First-principles data

| formula | symmetry | system | measured | method | result |
|---|---|---|---|---|---|
| beta-quartz GeO₂ | - | - | GeO2 (phase not stated): formation enthalpy = -580 kJ/mol, or -2.004 eV/atom (298 K) | GGA-PBE | formation energy per atom -1.5 eV per atom |
| Ag₈S | #71 | initial space group: Immm | - | LDA | average DOS within approximately ±0.2 eV of the Fermi level 0.185 states/eV per atom |
| cubic ZrOS | - | (001)-plane biaxial strain: +2.25% | - | HSE06@PBE | theoretical VBM–CBM gap 3.7 eV |
| MnFeV₂O₇ | #5 | - | - | HSE | theoretical VBM–CBM gap 1.0 eV |
| ordered ZrSnS₃.₅Se₀.₅ | #156 | - | - | r2SCAN+D3(BJ) | average electron effective mass 0.63 m₀ |
| 3R-MoS₂ | #160 | - | volume = 17.68 Å³/atom (diffraction) | MACE-MPA-0+D3(BJ) (machine-learned potential) | atomic volume 18 Å^3/atom |
| Ni4GeSi3 | P21 | - | - | r²SCAN | formation energy per atom -0.4 eV per atom |
| zinc-blende BP | F-43m | -3% uniaxial strain along [110], other dimensions held | BP (F-43m): smallest direct gap = 4.25 eV (film, photo- and electroreflectance) | GW (G₀W₀@PBEsol) | theoretical lowest direct band-gap energy E_dir 3.829 eV |
| HfOsSi | #189 | under uniaxial strain of +2.4% in the [112̄0] direction | - | LDA | theoretical VBM–CBM gap 0.0 eV |
| SrNbO₂S | #123 | - | - | GGA-PBE | average DOS within approximately ±0.2 eV of the Fermi level 0.261 states/eV per atom |
| cubic perovskite CsCdF₃ | - | under uniaxial strain of +2% in the [110] direction | - | GGA-PBEsol | E(ε) − E(0) 1.172 meV atom⁻¹; uniaxial stress (+ tensile, − compressive) 1.234 GPa |
| rock-salt MgSe | - | - | - | GGA-PBE | aggregate shear-wave velocity V_S 3.185 km s⁻¹; elastic-constant Debye temperature T_D 381.4 K |
| BaNiS₂ | #129 | under uniaxial strain of +1% in the [110] direction | unstrained BaNiS2 (P4/nmm): volume = 21.82 Å³/atom (diffraction) | GGA-PBEsol | atomic volume 21 Å^3/atom |
| Pb₂CGe | #160 | +5.4% [0001]/[11̄00] shear strain | - | PET-OMAD-S (machine-learned potential) | E(ε) − E(0) 4.462 meV atom⁻¹; τ 0.971 GPa |
| PbCdSe₂ | #187 | in the PbZnSe₂ lattice | - | rVV10 | average DOS within approximately ±0.2 eV of the Fermi level 0.422 states/eV per atom |
| Ge₃As₄ | #159 | - | - | GGA-PBEsol | minimum optical phonon frequency ω_min at the Γ point (imaginary modes negative) 39.00 cm^-1 |
| Li3Au | Fm-3m | - | - | GGA-PBEsol | mass density 5.910 g cm⁻³ |
| ordered Sn₀.₅Ge₀.₅Se₀.₅Te₀.₅ | #38 | - | - | GGA-PBEsol | unit-cell edge length a 5.920 Å; b 5.945 Å; unit-cell edge length c 17.88 Å; mass density 6.302 g cm⁻³; average nearest-neighbor distance 2.806 Å; smallest first-neighbour distance of selenium 2.625 Å |
| Nb₃WO₈ | #10 | under uniaxial strain of -1% in the [010] direction | - | GGA-PBE | atomic volume 12 Å^3/atom |
| wurtzite GaP | - | - | GaP (P63mc): band gap = 2.19 eV (nanostructure, film, 10 K, photoluminescence excitation) | HSEsol | theoretical VBM–CBM gap 2.1 eV |
| NaNiFeAs₂ | #119 | - | - | PET-OMat-S (machine-learned potential) | G_Hill 19.75 GPa; Young's modulus (Voigt–Reuss–Hill average) 52.18 GPa; elastic stiffness coefficient c11 102.5 GPa; elastic stiffness coefficient c12 45.55 GPa; elastic stiffness coefficient c13 37.78 GPa; elastic stiffness coefficient c33 43.30 GPa |
| ordered Cd₀.₅Zn₀.₅WO₄ | #3 | - | - | GGA-PBE | theoretical lowest direct band-gap energy E_dir 2.981 eV |
| Cd4SbB3O10 | Cm | -3% biaxial strain in the (010) plane | - | GGA-PBE | average electron effective mass 1.00 m₀ |
| PbNaO2 | P4/mmm | - | - | GGA-PBE | atomic volume 15 Å^3/atom |
| Pt₆PbSb | #123 | under uniaxial strain of +1.5% in the [110] direction | - | RPBE+SOC | average DOS within approximately ±0.2 eV of the Fermi level 0.545 states/eV per atom |
| TaW7 | P2/m | -2.25% uniaxial strain along [001] | - | GFN1-xTB (tight binding) | atomic volume 17 Å^3/atom |
| ordered PtGe₀.₁₂₅Si₀.₈₇₅ | #6 | (010)-plane biaxial strain: -2.25% | - | GGA-PBEsol | atomic volume 15 Å^3/atom |
| Zr2CN | R-3m | -1.5% uniaxial strain along [11-20] | - | GGA-PBEsol | unit-cell edge length a 3.260 Å; unit-cell edge length c 16.05 Å; mass density 7.096 g cm⁻³; average nearest-neighbor distance 2.294 Å; smallest first-neighbour distance of zirconium 2.292 Å; d_max from Zr to its first coordination shell 2.321 Å |
| ordered Ge₀.₅Sn₀.₅Pb₂C₂ | #44 | - | - | GGA-PBEsol | atomic volume 20 Å^3/atom |
| BaCl₂ | #62 | in the BaBr₂ lattice | - | GGA-PBEsol | directionally averaged hole effective mass (harmonic mean) 1.743 m₀ |
| MgZnO2 | P-4m2 | - | - | PBE+U | atomic volume 12 Å^3/atom |
| cinnabar-type HgTe | - | - | HgTe (F-43m): density = 8.079 g/cm³ (single crystal, 290 K) | GGA-PBE | mass density 8.080 g cm⁻³; average nearest-neighbor distance 2.745 Å; unit-cell edge length c 10.40 Å; shortest interatomic distance involving Hg 2.745 Å |